First-principles data

Experimentally, GeP (C2/m) has a formation enthalpy of -21 kJ/mol (298.15 K). With BLYP, we obtain for monoclinic GeP (remark: it relaxed far from the starting structure) a heat of formation of -0.03 eV/atom.

Calculations on EuF3 (space group Pnma) with DFT (r2SCAN) yield a cohesive energy of 5.20 eV/atom.

Calculations on spinel Co3O4 with BLYP (remark: the highest of several) yield a LO phonon frequency at Γ of 572 cm^-1.

With vdW-DF2, we obtain for AuGa2 (space group Fm-3m) a heat of formation of -0.23 eV/atom.

In the lab, RbClO3 (R3m) shows a = 6.089, c = 8.174 Å (298 K, X-ray powder diffraction). Calculations on rhombohedral RbClO3 (space group No. 160) with DFT-LDA yield a unit-cell parameter a of 5.877 Å and a lattice parameter c of 7.770 Å.

Calculations on gillespite I (BaFeSi4O10) with MS2 yield an effective isotropic shear modulus μ of 26.7 GPa, an isotropic Young's modulus of 72.6 GPa, an isotropic transverse contraction ratio of 0.361, an elastic stiffness coefficient c11 of 158 GPa, an elastic stiffness coefficient c12 of 93.0 GPa and an elastic stiffness coefficient c13 of 58.6 GPa.

Measurements on ZrSe3 (P21/m) find a volume of 23.74 Å³/atom (diffraction). Calculations on ZrSe3 (space group P21/m) with revPBE yield an atomic volume of 32.3 Å³/atom.

Measurements on Be4Si2O7(OH)2 (Cmc21) find a volume of 8.94 Å³/atom (diffraction). With DFT (r2SCAN), we obtain for Be4Si2O7(OH)2 (space group Cmc21) an atomic volume of 8.9 Å³/atom.

Calculations on pyrite-type RhSe2 (space group No. 205) with revPBE+D3 yield a spin magnetic moment of Rh of 0.00 Bohr magnetons.

With hybrid DFT (HSE06), we obtain for BaY2CuO5 (space group Pnma) (on the r2SCAN+D4 structure) (remark: on the structure from r²SCAN+D4, of the electrons alone, at long wavelengths) an index of refraction (n) of 2.05 and a n_max − n_min of 0.0538.

Calculations on cubic Laves phase ZrMo2 with rVV10 yield an elastic stiffness coefficient c33 of 256 GPa, an elastic stiffness coefficient c44 of 65.6 GPa and an elastic stiffness coefficient c66 of 65.6 GPa.

With vdW-DF-cx, we obtain for TlBiTe2 (space group R-3m) an atomic volume of 34.2 Å³/atom.